Calculated properties

crystal, symmetry, system, theory, remark, result, experiment
orthorhombic Ti3O2, "Amm2, No. 38", -, DFT-r2SCAN, -, magnetic moment 0.00 μB/atom, -
monoclinic Ca2Pt2AlH2, "C2/c, No. 15", no spin, DFT-r2SCAN, -, formation energy -0.84 eV/atom, -
PtZrSe2S2, R-3m, -, DFT-HSE06, -, computed least direct gap 1.55 eV, -
rhombohedral V2Re3Ru2Al3, "R-3m, No. 166", no spin, DFT-r2SCAN, -, volume 13.7 Å³/atom, -
Fe2Mo3N6, P-31m, -, DFT-r2SCAN, -, volume 10.2 Å³/atom, -
monoclinic cesium trichlorochromate(II), "C2/c, No. 15", -, DFT-PBE, -, density 3.21 g/cm³; energy above competing phases 56 meV/atom; cohesive energy 3.28 eV/atom, -
orthorhombic KLi2AlF6, "Cmcm, No. 63", -, DFT-r2SCAN, -, formation energy -3.46 eV/atom, -
KVSb, P4/nmm, -, DFT-r2SCAN, -, formation energy -0.37 eV/atom, -
La2YbO4, Fd-3m, -, DFT-r2SCAN, -, density 6.65 g/cm³; cohesive energy 6.42 eV/atom, -
ScSbTe3, R3m, -, r²SCAN+D4, -, density 5.81 g/cm³; energy above competing phases 16 meV/atom, -
tetragonal silver metaborate, "I-42d, No. 122", -, DFT-r2SCAN, -, computed least direct gap 2.11 eV, -
tetragonal LaCoSc4I8, "P4/m, No. 83", -, r²SCAN+U+rVV10, -, formation energy -1.09 eV/atom, -
hexagonal MnAuGa, "P-62m, No. 189", -, DFT-r2SCAN, -, volume 16.6 Å³/atom, -
monoclinic double perovskite Sr2YbNbO6, -, -, DFT-r2SCAN, -, volume 13.8 Å³/atom, "volume 13.83 Å³/atom (295 K, diffraction)"
trigonal NaCaUCl6, "P3, No. 143", -, r²SCAN+rVV10, -, volume 23.0 Å³/atom, -
orthorhombic Sm2VRh3Si4, "C222, No. 21", -, DFT-r2SCAN, 4f moments left out, magnetic moment 0.00 μB/atom, -
tetragonal CsMnF4, "P4/mmm, No. 123", -, r²SCAN+U, -, density 4.35 g/cm³, -
LiMnSe2, P3m1, -, DFT-HSE06, -, computed band gap 0.00 eV, -
rhombohedral CoMn2ReO6, "R3, No. 146", -, r²SCAN+U, -, largest atomic moment 4.10 μB; magnetisation 0.00 T; size of the spin polarisation at Fermi level 0.0 %; lead of parallel spins over the best other order -32 meV per magnetic atom, -
monoclinic Li3LuO3, "P21/c, No. 14", -, HSEsol, -, volume 9.9 Å³/atom, -
NiMnCl4, P21212, element: Ni, r²SCAN+U+V, -, mean U by linear response in r2SCAN 5.32 eV; mean V to the ligands by linear response in r2SCAN 0.05 eV, -
rhombohedral Ac2SiI2, "R-3m, No. 166", -, r²SCAN+D4, -, magnetic moment 0.00 μB/atom, -
cubic HfRuTe, "F-43m, No. 216", -, DFT-r2SCAN, -, shear modulus 67 GPa; Young's modulus 175 GPa, -
orthorhombic ZnRhF7, "Imma, No. 74", -, DFT-PBE, -, volume 17.2 Å³/atom, -